PET-MAD-S 1.6 (machine-learned potential) predicts that SrAgF4 (space group I4/mcm) (at the lattice parameters of CaAgF4) (remark: without LO-TO splitting) has a maximum zone-center phonon frequency (no LO-TO splitting) of 465 cm⁻¹.
GGA-PBEsol predicts that Pt3Ag (space group I4/mmm) has a ρλ along the c-axis of 8.790 10⁻¹⁶ Ω m².
GGA-PBEsol gives Mg2Pd2Al (space group Immm) a minimum optical phonon frequency ω_min at the Γ point (imaginary modes negative) of 83.53 cm⁻¹.
PET-OMAD-S (machine-learned potential) gives SrMgCu2Zn2 (space group P-3m1) (remark: without LO-TO splitting) a maximum zone-center phonon frequency (no LO-TO splitting) of 251 cm⁻¹.
GGA-PBEsol gives HfPtAuCu (space group I-4m2) a directionally averaged resistivity–mean free path product of 26.43 10⁻¹⁶ Ω m², an ab-plane ρ × λ of 21.38 10⁻¹⁶ Ω m², a ρλ along the c-axis of 50.12 10⁻¹⁶ Ω m², an isotropic Poisson ratio (VRH) of 0.389, an isotropic aggregate VP of 3.906 km s⁻¹ and a transverse wave speed cT in a polycrystalline solid of 1.663 km s⁻¹.
r²SCAN predicts that SnSi3Ge4 (space group P3m1) (under 1.5 GPa) has a density of states within about 0.2 eV of the Fermi energy of 0.078 states/eV per atom.
v2-sregTM predicts that Cu2ZnSnS4 (space group P-42m) has a calculated direct band gap of 0.178 eV.
HSE12s gives Rb2KAu3Bi2 (space group R-3m) a Debye temperature derived from elastic moduli of 88.98 K.
GFN1-xTB (tight binding) predicts that InAl2P3 (space group I-4m2) has a volume of 23 Å³ per atom.
GGA-PBEsol predicts that WRuAg2 (space group Amm2) has a bulk modulus K of 151 GPa.
GGA-PBEsol gives Mg2Cd3Te5 (space group R3m) a calculated direct band gap of 1.114 eV. Experimentally, Cd0.6Mg0.4Te (alloy, F-43m) has a band gap of 2.35 eV (film, 5 K).
DFT-LDA predicts that Nb2Ta (space group C2/m) (+1.5% [100] uniaxial strain) has a volume of 17 Å³ per atom.